FeO (space group Fm-3m)
functional: DFT (r2SCAN)
volume: 9.7 Å³/atom
experiment: volume = 10.12 Å³/atom (298 K, diffraction)

perovskite NdScO₃
functional: r2SCAN+rVV10
volume: 12.9 Å³/atom
experiment: volume = 12.91 Å³/atom (diffraction)

B2 ZrCo
functional: DFT (r2SCAN)
volume: 16.5 Å³/atom
experiment: volume = 16.09 Å³/atom (diffraction)

rock-salt SmTe (space group Fm-3m), 4f electrons in the valence
functional: hybrid DFT (HSE06)
volume: 36.6 Å³/atom

AlB2-type ZrB2 (space group P6/mmm)
functional: PET-MAD (a learned potential that was trained on r2SCAN), at its own relaxed structure and not DFT's
volume: 10.3 Å³/atom
experiment: volume = 10.18 Å³/atom (diffraction)

Ba₂V₄Te₃O₁₈ (space group C2/c)
functional: vdW-DF2
volume: 16.5 Å³/atom
experiment: volume = 15.09 Å³/atom (293 K, diffraction)

GdCd₄O(BO₃)₃ (space group Cm)
functional: HSEsol
volume: 11.7 Å³/atom
experiment: volume = 12.04 Å³/atom (293 K, diffraction)

MnPd (space group Pm-3m)
functional: r2SCANh
volume: 14.9 Å³/atom
experiment: volume = 15.63 Å³/atom (diffraction)

SrIn₂O₄ (space group Pnma)
functional: r2SCAN0
volume: 13.0 Å³/atom
experiment: volume = 13.10 Å³/atom (diffraction)

MnP-type NiSi (space group Pnma)
functional: DFT (LDA)
volume: 11.5 Å³/atom
experiment: volume = 12.09 Å³/atom (diffraction)

cubic LaH₂
functional: optB86b-vdW
volume: 14.9 Å³/atom
experiment: volume = 15.00 Å³/atom (diffraction)

Cd₄P₂I₃ (space group Pbca)
functional: PBE+D3
volume: 28.6 Å³/atom
experiment: volume = 28.83 Å³/atom (diffraction)

TaPt₃ (space group P2₁/m)
functional: HSEsol
volume: 15.2 Å³/atom
experiment: volume = 15.35 Å³/atom (diffraction)

YCl3 (space group C2/m)
functional: DFT-PBEsol
volume: 32.5 Å³/atom
experiment: volume = 31.05 Å³/atom (diffraction)

Na₂CdSnS₄ (space group C2)
functional: DFT (r2SCAN)
volume: 26.6 Å³/atom

InSb₂Se₄Br (space group C2/m)
functional: r2SCAN+D3
volume: 27.7 Å³/atom
experiment: volume = 27.35 Å³/atom (293 K, diffraction)